{"compound": "monoclinic ScGe2SbSe2S3", "space_group": "No. 8", "method": "r2SCAN meta-GGA", "mean electron mass [m_e]": 0.39}
{"compound": "Sc3SiO", "space_group": "P4/mbm", "method": "r2SCAN meta-GGA", "volume [Å³/atom]": 16}
{"compound": "Zn5Se3STe", "space_group": "Cm", "method": "r2SCAN meta-GGA", "volume [Å³/atom]": 23}
{"compound": "BaCu2GeS4", "space_group": "P3121", "system": "at 3 GPa", "method": "r2SCAN meta-GGA", "lowest optical phonon at the zone centre (negative if imaginary) [cm⁻¹]": 49.04, "mean electronic relative permittivity": 7.053, "long-wavelength refractive index (mean over directions)": 2.656}
{"compound": "trigonal Ag2Sn3", "space_group": "No. 164", "system": "keeping the Ag2In3 lattice", "method": "r2SCAN meta-GGA", "density of states within about 0.2 eV of the Fermi level [states/eV per atom]": 0.397}
{"compound": "Y2Fe2CSi2", "space_group": "C2/m", "system": "at 1.5 GPa", "method": "r2SCAN meta-GGA", "density of states within about 0.2 eV of the Fermi level [states/eV per atom]": 0.429}
{"compound": "tetragonal AgHg2InSe4", "space_group": "No. 121", "method": "DFT (PBEsol)", "elastic constant C44 [GPa]": 21.31, "highest zone-centre vibration of the computed cell [cm⁻¹]": 198.0, "Poisson's ratio (Hill average)": 0.375, "longitudinal speed of sound in a polycrystal [km/s]": 3.219, "transverse speed of sound in a polycrystal [km/s]": 1.440, "elastic Debye temperature [K]": 159.2}
{"compound": "Fr2CsCuF6", "space_group": "Fm-3m", "method": "HSE06 hybrid DFT", "bulk modulus [GPa]": 32}
{"compound": "rhombohedral NaLaTe2", "space_group": "No. 160", "method": "HSE06 hybrid DFT", "calculated band gap [eV]": 2.0}
{"compound": "TiZnBi", "space_group": "I4/mmm", "system": "+3.6% shear strain between [110] and [001]", "method": "DFT (PBEsol)", "remark": "without LO-TO splitting", "top optical phonon [cm-1]": 264}
{"compound": "Zr2Ti2GeSi", "space_group": "P4mm", "method": "SOGGA", "volume [Å³/atom]": 17}
{"compound": "Ag4AuSn", "space_group": "C2", "method": "DFT (PBEsol)", "volume [Å³/atom]": 18}
{"compound": "cadmium silicon phosphide chalcopyrite", "method": "HISS", "volume [Å³/atom]": 21}
{"compound": "trigonal SrRuIrSe6", "space_group": "No. 149", "method": "r2SCAN meta-GGA", "density of states within about 0.2 eV of the Fermi level [states/eV per atom]": 0.526, "shear modulus (Hill average) [GPa]": 24.96, "Young's modulus (Hill average) [GPa]": 66.56, "elastic constant C11 [GPa]": 134.2, "elastic constant C12 [GPa]": 78.04, "elastic constant C13 [GPa]": 53.95}
{"compound": "InGa5Sb4As2", "space_group": "P1", "method": "DFT (PBEsol)", "lowest optical phonon at the zone centre (negative if imaginary) [cm⁻¹]": 42.24}
{"compound": "orthorhombic Ga5PAs2Sb2", "space_group": "No. 44", "method": "DFT (PBEsol)", "volume [Å³/atom]": 24}
{"compound": "rhombohedral Ca2BiSbO6", "space_group": "No. 148", "system": "at a pressure of 2 GPa", "method": "DFT (PBEsol)", "calculated smallest direct gap [eV]": 2.980}
{"compound": "orthorhombic KTe (dipotassium ditelluride)", "space_group": "No. 55", "method": "DFT (PBEsol)", "lowest optical phonon at the zone centre (negative if imaginary) [cm⁻¹]": 16.01}
{"compound": "trigonal K2TeO3 (potassium tellurite)", "space_group": "No. 150", "method": "TASK", "hole mass (harmonic mean over directions) [m_e]": 3.507}
{"compound": "monoclinic Ag2CdSiSe2Te2", "space_group": "No. 5", "method": "HISS+SOC", "calculated smallest direct gap [eV]": 1.524, "hole mass (harmonic mean over directions) [m_e]": 0.290}
{"compound": "Ca2MgO3", "space_group": "Immm", "method": "HSE06+BSE", "refractive index at 589 nm with excitons": 1.972}
{"compound": "cubic MgSc3O", "space_group": "No. 221", "method": "SevenNet-l3i5 (machine-learned potential)", "remark": "without LO-TO splitting", "top optical phonon [cm-1]": 303}
{"compound": "orthorhombic YCoAl2", "space_group": "No. 63", "method": "HSE12s", "volume [Å³/atom]": 17}
{"compound": "rhombohedral CdPtF6", "space_group": "No. 148", "method": "DFT (PBEsol)", "volume [Å³/atom]": 14, "lab value": "volume 13.82 Å³/atom (diffraction)"}